Simulation summary

Cu2B2SeS3 (C2), gap: HSE06, wavelength: 589, thickness: 500; r²SCAN+rVV10 with independent particles and HSE06's gap, at long wavelengths; independent-particle refractive index in the long-wavelength limit 2.74; independent-particle birefringence Δn in the long-wavelength limit 0.074
byströmite (MgSb2O6), gap: HSE06, wavelength: 589, thickness: 500; r²SCAN with independent particles and HSE06's gap, at long wavelengths; independent-particle refractive index in the long-wavelength limit 1.89; independent-particle birefringence Δn in the long-wavelength limit 0.081; vs expt.: refractive index = 1.885 (bystromite, at 589 nm)
chalcopyrite CdGeP2, gap: own, wavelength: 589, thickness: 500; r²SCAN with independent particles and HSEsol's gap, at long wavelengths; independent-particle refractive index in the long-wavelength limit 3.18; independent-particle birefringence Δn in the long-wavelength limit 0.011; vs expt.: refractive index = 3.15 (chalcopyrite, at 10600 nm), size of the birefringence = 0.0135 (at 2100 nm, optically positive, prism)
MnFeO3 (Ibca), gap: own, wavelength: 614, thickness: 200; r²SCAN+U with independent particles and r²SCAN+U's gap, at long wavelengths; independent-particle refractive index in the long-wavelength limit 2.51; independent-particle birefringence Δn in the long-wavelength limit 0.047
K2NaTlO3 (P21/c), gap: HSE06, wavelength: 250, thickness: 500; r²SCAN with independent particles and HSE06's gap, at long wavelengths; independent-particle refractive index in the long-wavelength limit 1.84; independent-particle birefringence Δn in the long-wavelength limit 0.070
Mg3NiO4 (Pm-3m), gap: G0W0, wavelength: 248, thickness: 500; r²SCAN with independent particles and G0W0's gap, at long wavelengths; independent-particle refractive index in the long-wavelength limit 1.87; independent-particle birefringence Δn in the long-wavelength limit 0.000
KZrSnF7 (Pmna), gap: G0W0, wavelength: 589, thickness: 500; r²SCAN with independent particles and G0W0's gap, at long wavelengths; independent-particle refractive index in the long-wavelength limit 1.54; independent-particle birefringence Δn in the long-wavelength limit 0.014
ordered GaSb0.5P0.5 (P-4m2), gap: HSE06, wavelength: 589, thickness: 500; r²SCAN with independent particles and HSE06's gap, at long wavelengths; independent-particle refractive index in the long-wavelength limit 3.363; independent-particle birefringence Δn in the long-wavelength limit 0.060
Tl2CdGeTe4 (I-42m), gap: HSE06, wavelength: 589, thickness: 500; r²SCAN with independent particles and HSE06's gap, at long wavelengths; independent-particle refractive index in the long-wavelength limit 3.279; independent-particle birefringence Δn in the long-wavelength limit 0.101
Cr2Ta2O11 (R-3m), gap: G0W0, wavelength: 193, thickness: 500; r²SCAN with independent particles and G0W0's gap, at long wavelengths; independent-particle refractive index in the long-wavelength limit 2.12; independent-particle birefringence Δn in the long-wavelength limit 0.013
Cu2SiTe3 (Cc), gap: own, wavelength: 589, thickness: 500; r²SCAN with independent particles and r²SCANh's gap, at long wavelengths; independent-particle refractive index in the long-wavelength limit 3.484; independent-particle birefringence Δn in the long-wavelength limit 0.244
Cd2GeSiP4 (I-4), gap: HSE06, wavelength: 589, thickness: 500; r²SCAN with independent particles and HSE06's gap, at long wavelengths; independent-particle refractive index in the long-wavelength limit 3.11; independent-particle birefringence Δn in the long-wavelength limit 0.011
AuInSe2 (I-42m), gap: HSE06, wavelength: 248, thickness: 500; r²SCAN with independent particles and HSE06's gap, at long wavelengths; independent-particle refractive index in the long-wavelength limit 2.66; independent-particle birefringence Δn in the long-wavelength limit 0.051
pyrochlore La2Hf2O7, gap: HSE06, wavelength: 589, thickness: 500; r²SCAN with independent particles and HSE06's gap, at long wavelengths; independent-particle refractive index in the long-wavelength limit 2.00; independent-particle birefringence Δn in the long-wavelength limit 0.000
MgSnP2 (I-42d), gap: HSE06, wavelength: 589, thickness: 500; r²SCAN with independent particles and HSE06's gap, at long wavelengths; independent-particle refractive index in the long-wavelength limit 2.82; independent-particle birefringence Δn in the long-wavelength limit 0.033
CdCN2 (R-3m), gap: own, wavelength: 589, thickness: 500; r²SCAN+rVV10 with independent particles and r²SCAN+rVV10's gap, at long wavelengths; independent-particle refractive index in the long-wavelength limit 2.12; independent-particle birefringence Δn in the long-wavelength limit 0.757